Computed values

GaScYN$_3$ in P3m1, uniaxial [1-100] strain of +1.5% | ωB97X | calculated E$_g$^dir: 7.600 eV
BN in P-6m2 | DD-r2SCANH | calculated E$_g$^dir: 6.890 eV [measured: BN (hexagonal layered, P63/mmc): smallest direct gap 6.36 eV (film, 300 K, photocurrent excitation spectroscopy)]
cubic perovskite SrSiO$_3$, uniaxial [110] strain of -0.8% | RS-DDH | calculated E$_g$^dir: 6.125 eV
Bi2Si2O7 in C2/m, at 12 GPa | HSE06 | calculated E$_g$^dir: 4.122 eV